## Sn2CSi (P3m1), -1.2% uniaxial strain along [0001]
DFT (PBEsol) results
average volume per atom: 21.2 Å³/atom

## indium gallium phosphide (In2GaP3) (Cm), (001) biaxial strain, ε = -1%
DFT (LDA) results
effective mass of electrons: 0.07 m₀

## iron cobalt germanide (FeCoGe2) (P21), in the FeCoSi2 lattice
DFT (LDA) results
magnetization M: 0.24 μ_B/atom

## lithium yttrium indium phosphide (LiYInP2) (Pmmm)
DFT (PBEsol) results
mass per unit volume: 4.860 g/cm³
mean distance to the closest neighbouring atom: 2.620 angstrom
lattice constant a: 3.799 angstrom
lattice parameter b: 3.887 angstrom
unit-cell parameter c: 6.307 angstrom
average of the 8 shortest interatomic distances from the In site: 2.745 angstrom

## W-Al compound WAl3 (I4/mmm)
PET-MAD-S 1.6 (machine-learned potential) results
ΔHf: -0.21 eV/atom

## γ-TiCu (P4/nmm)
AM05 results
density of states within about 0.2 eV of the Fermi energy: 0.626 states/eV per atom
average band velocity magnitude at EF: 3.780 10⁵ m/s

## barium tantalum oxide (Ba2Ta2O7) (Imma), (010) biaxial strain, ε = +1.5%
HSE06@PBE results
theoretical bandgap: 4.80 eV

## In3As2Sb (Imm2)
PBE+D3(BJ) results
remark: doubtful
Debye temperature from elastic constants: 216.5 K

## dysprosium nickel germanide (Dy3NiGe2) (Pnma)
DFT (PBE) results
average volume per atom: 22.3 Å³/atom

## molybdenum tungsten nitride (MoWN2) (P4/mmm)
DFT (PBEsol) results
density of states within about 0.2 eV of the Fermi energy: 0.747 states/eV per atom
average band velocity magnitude at EF: 5.374 10⁵ m/s

## potassium lanthanum hafnium oxide (KLaHf2O6) (Amm2)
DFT (PBE) results
theoretical Eg^dir: 3.830 eV

## hexagonal rubidium antimonide, under uniaxial strain of -1.5% in the [1-100] direction
DFT (PBEsol) results
average volume per atom: 47.3 Å³/atom

## SiGe (P-6m2), (10-10) biaxial strain, ε = -1%
GW (G₀W₀@PBE) results
theoretical bandgap: 0.73 eV
expt.: Si0.5Ge0.5 (alloy, amorphous): optical gap = 1.43 eV (film, hydrogenated a-Si,Ge:H, about 50 at.% Ge, magnetron sputtered, Tauc plot)

## WMoS3Se (R3m), +3% (0001) biaxial strain, out-of-plane dimension fixed
rev-vdW-DF2 results
mean distance to the closest neighbouring atom: 2.460 angstrom
shortest Mo nearest-neighbour distance: 2.443 angstrom
maximum first-shell bond length around molybdenum: 2.443 angstrom

## Hf-Ta-Fe compound Hf3TaFe8 (P3m1)
DFT (PBEsol) results
magnetization M: 0.96 μ_B/atom

## NbV3Se8 (C2/m)
HSEsol results
largest single-site spin moment (m_max): 1.711 μB

## TiMn2 Laves phase
DFT (PBEsol) results
lattice constant a: 4.672 angstrom
unit-cell parameter c: 7.720 angstrom
mass per unit volume: 7.179 g/cm³
mean distance to the closest neighbouring atom: 2.440 angstrom
shortest Ti nearest-neighbour distance: 2.741 angstrom
maximum first-shell bond length around titanium: 2.888 angstrom
expt.: a = 4.81, c = 7.88 Å (MgZn2 type (C14))

## lanthanum iron scandium oxide (La2FeScO6) (R-3)
LDA (VWN) results
magnetization M: 0.43 μ_B/atom

## Ru-Co-Au compound Ru2Co3Au3 (P4mm)
RPBE results
remark: doubtful: it includes the strain energy of another functional's geometry
ΔHf: 0.34 eV/atom

## AlScTa2O8 (P2), at 12 GPa
DFT (LDA) results
average volume per atom: 9.9 Å³/atom

## Sc2Ru2AsP (P-6)
DFT (LDA) results
ΔHf: -1.12 eV/atom

## W3S5Se, 2D form, +1.5% uniaxial strain along the shortest lattice vector
DFT (r2SCAN) results
in-plane transverse strain: -0.345 %

## hafnium zirconium tantalum nitride (Hf2Zr3TaN6) (P3m1), (0001) biaxial strain, ε = -4.5%
SevenNet-l3i5 (machine-learned potential) results
average volume per atom: 11.0 Å³/atom

## Ge7C (Amm2)
DFT (r2SCAN) results
average volume per atom: 21.1 Å³/atom

## Ti2TaVSi4 (Pmmm)
DFT (r2SCAN) results
lattice constant a: 3.514 angstrom
lattice parameter b: 4.393 angstrom
unit-cell parameter c: 7.447 angstrom
mass per unit volume: 6.354 g/cm³
mean distance to the closest neighbouring atom: 2.541 angstrom
shortest Ta nearest-neighbour distance: 2.604 angstrom

## praseodymium rhodium carbide (PrRh3C2) (P6/mmm)
PET-OMat-S (machine-learned potential) results
arithmetic mean of the Voigt and Reuss shear moduli: 87.69 GPa
aggregate Young's modulus Y (VRH): 231.2 GPa
elastic constant C11: 331.9 GPa
elastic constant C12: 128.2 GPa
elastic constant C13: 165.0 GPa
elastic constant C33: 327.2 GPa

## manganese iron platinum boride (MnFe2PtB2) (Cmm2)
DFT (PBE) results
magnetization M: 0.90 μ_B/atom

## RuNiCuAl (P4mm), +2% uniaxial strain along [001], other dimensions held
SevenNet-0 (machine-learned potential) results
remark: doubtful: it relaxed to a cell whose proportions differ from the given one's by over 8%
total energy per atom referenced to zero strain: 3.365 meV atom⁻¹
uniaxial tensile stress (negative in compression): 4.181 GPa

## cobalt nickel silicide (CoNiSi4) (R-3m)
DFT (PBEsol) results
mass per unit volume: 5.033 g/cm³
mean distance to the closest neighbouring atom: 2.291 angstrom
lattice constant a: 3.769 angstrom
unit-cell parameter c: 18.50 angstrom
average of the 8 shortest interatomic distances from the Co site: 2.292 angstrom

## clinoenstatite-type magnesium metagermanate, under 4.5 GPa pressure
TPSS results
theoretical bandgap: 2.56 eV
expt.: MgGeO3 (Pbca) at ambient pressure: optical gap = 5.68 eV (polycrystal, 295 K, diffuse reflectance)

## 2H-silicon carbide, (0001) biaxial strain, ε = +0.75%
EDIP (force field) results
remark: without LO-TO splitting
highest-frequency Γ mode without LO–TO splitting: 1092 cm⁻¹
expt.: unstrained SiC (3-layer polytype, F-43m): highest zone-centre phonon = 795 cm⁻¹ (Raman)

## NbRuCN (P3m1)
DFT (PBE) results
theoretical bandgap: 0.00 eV